First-principles data

fergusonite gadolinium niobate (ε_[010] = +2%, uniaxial) was studied in HSE, where its hole mass (harmonic mean over directions) equals 1.565 m_e and its largest spin moment on one atom equals 6.939 μB.
Within MACE-MPA-0 (machine-learned potential), CoFe7 (Pmmm, no. 47) is found to have a volume of 11.8 Å³ per atom.
Within GGA-PBEsol, Ti2NbCo3 (Amm2) (at 10 GPa) is found to have a net magnetic moment of 0.36 μB per atom.
Within optB88-vdW, Al2Ta2Ti (P4/mbm, no. 127) is found to have a density of states within about 0.2 eV of the Fermi level of 0.713 states/eV per atom.
Within r2SCAN-L, AlIn3N2P2 (Cm, no. 8) (using the In3AlN2As2 cell parameters) is found to have a calculated band gap of 0.00 eV.
Within GGA-PBEsol, Co5Y2P2 (P4/mmm, no. 123) ((001) biaxial strain, ε = +1.5%) is found to have a volume of 13.7 Å³ per atom.
Within DFT-LDA, Rh2Sr2GeSi (P4mm, no. 99) is found to have a density of states within about 0.2 eV of the Fermi level of 0.529 states/eV per atom.
As measured, unstrained Fe3Ge (Fm-3m) has a saturation moment per atom of 1.323 μB (saturation magnetisation). Within r²SCAN, D03 Fe3Ge ((110) biaxial strain, ε = -1%) is found to have a net magnetic moment of 1.65 μB per atom.
tetragonal zirconia (strained +1.5% in shear between [100] and [001]) was studied in rigid-ion Morse (force field) (remark: doubtful), where its energy relative to the unstrained cell equals 0.859 meV/atom and its shear stress equals 1.663 GPa.
Within r²SCAN, VMg2Sb3 (Cmcm, no. 63) (remark: doubtful: a missing or small moment may come from starting with too little spin, or none) is found to have a volume of 26.9 Å³ per atom.
Within GGA-PBEsol, AuNi4Pt5 (P4/mmm, no. 123) is found to have a net magnetic moment of 0.40 μB per atom.
La2CaO4 (Fd-3m, no. 227) was studied in GGA-PBEsol, where its calculated band gap equals 3.80 eV.